{"compound": "InGaAlN3", "space_group": "P3m1", "method": "DFT-PBE", "density [g/cm³]": 5.498, "mean distance to the nearest neighbour [Å]": 1.967, "lattice constant a [Å]": 3.292, "lattice constant c [Å]": 8.160, "mean distance from the N site to its 4 nearest neighbours [Å]": 2.027}
{"compound": "MnFe3", "space_group": "Pm-3m", "method": "DFT-PBE", "remark": "doubtful; without LO-TO splitting", "highest zone-center phonon frequency [cm⁻¹]": 203}
{"compound": "TaW7", "space_group": "Cmmm", "method": "GFN1-xTB (tight binding)", "volume [Å³ per atom]": 17.0}
{"compound": "Ba2ScTaO6", "space_group": "P4/mmm", "method": "revPBE", "computed smallest direct gap [eV]": 1.262, "experiment": "Ba2ScTaO6 (Fm-3m): band gap 4.66 eV (powder, diffuse reflectance)"}
{"compound": "Y2SeTe2", "space_group": "P-6m2", "system": "at the lattice parameters of Y2STe2", "method": "GW (G₀W₀@PBE)", "computed band gap [eV]": 1.44}
{"compound": "MnCoNi6", "space_group": "C2/m", "system": "-1% biaxial strain in the (001) plane", "method": "MEAM (force field)", "volume [Å³ per atom]": 11.0}
{"compound": "HfZr3O8", "space_group": "P-4m2", "method": "DFT-PBEsol", "volume [Å³ per atom]": 11.0}
{"compound": "CoPt4Al7", "space_group": "P2/m", "system": "pressure: 4 GPa", "method": "DFT-r2SCAN", "density of states within about 0.4 eV of the Fermi level [states/eV per atom]": 0.365}
{"compound": "ordered Ba0.5Sr0.5Hf0.5Ti0.5O3", "space_group": "P4/nmm", "system": "-2.25% biaxial strain parallel to (001), zero out-of-plane strain", "method": "DFT-PBE", "remark": "doubtful", "mean electron effective mass [electron masses]": 0.66}
{"compound": "Ga2S2Te", "space_group": "I41md", "system": "+3.6% biaxial strain in the (001) plane", "method": "SevenNet-l3i5 (machine-learned potential)", "volume [Å³ per atom]": 28.5}
{"compound": "wurtzite aluminum antimonide", "space_group": "P63mc", "system": "+0.75% isotropic strain within the (0001) plane", "method": "AM05", "hole mass (harmonic mean over directions) [m_e]": 0.222, "experiment": "unstrained AlSb (F-43m): hole mass 0.4 m_e"}
{"compound": "ZrMoS4", "space_group": "P-6m2", "system": "-1.6% isotropic strain within the (0001) plane", "method": "PBE+D3(BJ)", "remark": "doubtful", "density of states within about 0.2 eV of the Fermi level [states/eV per atom]": 0.153}
{"compound": "HfWC2", "space_group": "P4/mmm", "method": "DFT-PBEsol", "elastic Debye temperature [K]": 566.9}
{"compound": "thallium tantalum selenide", "space_group": "I-43m", "system": "at the lattice parameters of Tl3VSe4", "method": "DFT-PBE", "computed band gap [eV]": 2.13}
{"compound": "Zr2Nb6C3N5", "space_group": "P3m1", "system": "-1.5% isotropic strain within the (0001) plane", "method": "DFT-PBE", "density of states within about 0.4 eV of the Fermi level [states/eV per atom]": 0.496, "energy relative to the unstrained cell [meV/atom]": 8.367, "mean in-plane stress, positive in tension [GPa]": -7.846}
{"compound": "zirconium disulfide", "system": "nanosheet", "method": "DFT-PBE", "lowest optical phonon at the zone centre (negative if imaginary) [cm⁻¹]": 146.0}